O<sub>4</sub>TaV [Cmmm], at 10 GPa / MACE-MPA-0 (machine-learned potential) / V/N: 11 Å3/atom
cubic perovskite lead metastannate, at 2.5 GPa / MACE-MPA-0 (machine-learned potential) / V/N: 14 Å3/atom [experiment: PbSnO3 (Fd-3m) at ambient pressure: volume 15.39 Å³/atom (diffraction)]
anti-Ruddlesden-Popper Ca<sub>4</sub>OSb<sub>2</sub>, -3% isotropic strain within the (001) plane / PET-OMat-S (machine-learned potential) / V/N: 25 Å3/atom [experiment: unstrained Ca4OSb2 (I4/mmm): volume 25.53 Å³/atom (diffraction)]
α-elemental tin / r2SCAN / V/N: 35 Å3/atom [experiment: volume 34.19 Å³/atom (diffraction)]
delta-caesium lead iodide / PBEsol / V/N: 43 Å3/atom [experiment: volume 44.51 Å³/atom (295 K, diffraction)]
ordered Ti<sub>0.5</sub>Zr<sub>0.5</sub>O<sub>2</sub> [R-3m], at 20 GPa / r2SCAN / V/N: 9 Å3/atom
Fe<sub>7</sub>Mn [P2/m] / PBE / V/N: 11 Å3/atom
ordered Ba<sub>0.5</sub>Ca<sub>0.5</sub>ZrO<sub>3</sub> [P4/mmm] / r2SCAN / V/N: 14 Å3/atom
LaCuPS [P4/nmm] / MACE-MPA-0 (machine-learned potential) / V/N: 19 Å3/atom
Mn<sub>3</sub>Sn<sub>2</sub>V<sub>3</sub> [P-6m2], +0.8% isotropic strain within the (0001) plane / PBEsol / V/N: 14 Å3/atom
GePb [P6<sub>3</sub>/mmc] / r2SCAN / V/N: 26 Å3/atom
Co<sub>4</sub>NiRu<sub>3</sub> [Amm2] / PBEsol / V/N: 12 Å3/atom
Al<sub>2</sub>AsInP<sub>2</sub> [P3m1] / PET-OMat-S (machine-learned potential) / V/N: 24 Å3/atom
GaMg<sub>2</sub>P<sub>4</sub>V [I-4], +1% isotropic strain within the (100) plane / optB88-vdW / V/N: 23 Å3/atom
tetragonal tungstic oxide [P4/nmm] / MACE-MPA-0 (machine-learned potential) / V/N: 14 Å3/atom [experiment: volume 13.83 Å³/atom (diffraction)]
COV<sub>2</sub> [R-3m] / PBEsol / V/N: 9 Å3/atom